Calculated properties

optB88-vdW run on tetragonal V2Mn (I4/mmm, #139) finished: theoretical VBM–CBM gap = 0.00 eV
PBEsol run on KAgAu2Se2 (C2/m) (remark: without LO-TO splitting) finished: highest Γ-point phonon frequency = 254 cm^-1
DD-PBE0 run on cubic zinc sulfide, (110) plane strained biaxially by -1% finished: theoretical direct band gap = 3.406 eV; vs experimental value: unstrained ZnS (β, F-43m): band gap = 3.6 eV (0 K)
AM05 run on hexagonal Sr2Zn2Sb2O (P63/mmc, #194) finished: enthalpy of formation = -1.13 eV atom⁻¹
TM run on K2TaRuO6 (Fm-3m) (remark: doubtful) finished: average volume per atom = 12.3 Å^3/atom
PBEsol run on rhombohedral InGaPSb (R3m, #160), ε_[0001] = +3.6%, uniaxial finished: lowest optical phonon frequency at Γ (imaginary shown as negative) = 33.21 cm^-1
HSE06 run on Ba8P4SO (C2/m) finished: ρ_calc = 4.337 g cm⁻³, mean nearest-neighbor separation = 2.914 Å, cell length a = 16.41 Å, length of lattice vector b = 7.417 Å, c lattice constant = 7.996 Å, lattice angle β of the conventional cell = 90.63 degrees
PET-OMat-S (machine-learned potential) run on cubic TaNiCo4 (F-43m, #216) finished: isotropic aggregate VP = 5.091 km s⁻¹, polycrystalline shear wave velocity = 2.622 km s⁻¹, Debye temperature from elastic constants = 382.3 K
PBEsol run on EuAgSeF (P4/nmm) finished: cell length a = 4.062 Å, c lattice constant = 9.108 Å, ρ_calc = 7.907 g cm⁻³, mean nearest-neighbor separation = 2.619 Å, shortest Se nearest-neighbour distance = 2.756 Å, distance from selenium to the furthest atom in its first coordination sphere = 2.756 Å; vs experimental value: a = 4.154 Å (powder, Rietveld refinement)
HSE06 run on SrPdZnGa (Cm) finished: average DOS within approximately ±0.4 eV of the Fermi level = 0.367 states/eV per atom
SevenNet-0 (machine-learned potential) run on monoclinic CaBi2S4 (C2/m, #12) finished: Debye temperature from elastic constants = 187.6 K
WC run on rhombohedral Hg2AlBiO6 (R3, #146) finished: average DOS within approximately ±0.2 eV of the Fermi level = 0.413 states/eV per atom
HSE06 run on monoclinic SnSiS2Se2 (C2, #5) finished: theoretical direct band gap = 2.973 eV, reciprocal of the direction-averaged inverse hole effective mass = 0.848 m_0
PET-OMAD-S (machine-learned potential) run on rhombohedral LaLuP2 (R-3m, #166) finished: enthalpy of formation = -1.40 eV atom⁻¹
PET-OMat-S (machine-learned potential) run on cubic W3Pd (Pm-3n, #223) finished: lowest optical phonon frequency at Γ (imaginary shown as negative) = 69.62 cm^-1
GAM run on orthorhombic AuAgIn3Sn (Pmm2, #25) finished: average DOS within approximately ±0.2 eV of the Fermi level = 0.413 states/eV per atom
HSE06 run on rhombohedral NaSbSe2 (R-3m, #166), (11-20) plane strained biaxially by -0.75% (remark: without LO-TO splitting) finished: highest Γ-point phonon frequency = 197 cm^-1
LDA run on hexagonal LaNi2Al3 (P6/mmm, #191) finished: average volume per atom = 16.1 Å^3/atom; vs experimental value: LaNi2Al3 (Cmcm): volume = 17.06 Å³/atom (diffraction)
r2SCAN run on tetragonal Sr3ZnN2O (P4/mmm, #123) finished: ρ_calc = 4.773 g cm⁻³, cell length a = 3.807 Å, mean first-shell distance at the Sr site = 2.659 Å
PET-OMat-S (machine-learned potential) run on orthorhombic HfWTi2C4 (Pmmm, #47) finished: average volume per atom = 10.8 Å^3/atom
HSE06 run on cubic Mg3ZnO4 (Pm-3m, #221) finished: theoretical VBM–CBM gap = 4.18 eV
r2SCAN run on tetragonal KCaP (P4/nmm, #129) finished: theoretical direct band gap = 2.338 eV
N12-SX run on ScRhIr2 (P4/mmm) finished: average volume per atom = 15.0 Å^3/atom
r2SCAN run on hexagonal LiSrAs (P-6m2, #187) finished: average volume per atom = 24.2 Å^3/atom; vs experimental value: LiSrAs (Pnma): volume = 23.13 Å³/atom (295 K, diffraction)
r²SCAN+D3(BJ) run on PtV2S4Se2 (C2/m) finished: ρ_calc = 5.892 g cm⁻³, mean nearest-neighbor separation = 2.368 Å, cell length a = 12.05 Å, length of lattice vector b = 3.109 Å, c lattice constant = 9.628 Å, lattice angle β of the conventional cell = 114.3 degrees
MS2 run on trigonal MgZn3Se2Te2 (P3m1, #156), P = 6 GPa finished: average volume per atom = 24.0 Å^3/atom
r2SCAN run on LaTi2Rh2 (Fmmm) finished: cell length a = 6.084 Å, length of lattice vector b = 6.088 Å, c lattice constant = 10.76 Å, ρ_calc = 7.339 g cm⁻³, mean nearest-neighbor separation = 2.687 Å, mean separation ⟨d⟩ between rhodium and its 5 closest neighbors = 2.568 Å
MACE-MPA-0 (machine-learned potential) run on tetragonal Co2GeS4 (I-42m, #121) finished: enthalpy of formation = -0.23 eV atom⁻¹
r2SCAN run on MgCdS2 (R-3m) finished: theoretical direct band gap = 1.964 eV
r2SCAN run on orthorhombic GdScO3 (gadolinium scandate) (Pnma, #62), ε_[100] = +1%, uniaxial finished: highest spin magnetic moment among all atomic sites = 6.917 μB, total energy per atom referenced to zero strain = 0.949 meV per atom, uniaxial stress σ (positive in tension) = 2.433 GPa
HSE03 run on Sr4SSe3 (P4/mmm) finished: theoretical VBM–CBM gap = 2.94 eV
rev-vdW-DF2 run on orthorhombic SiC (silicon carbide) (Cmmm, #65), (001) plane strained biaxially by +0.8% (remark: without LO-TO splitting) finished: highest Γ-point phonon frequency = 1399 cm^-1; vs experimental value: unstrained SiC (3-layer polytype, F-43m): highest zone-centre phonon = 795 cm⁻¹ (Raman)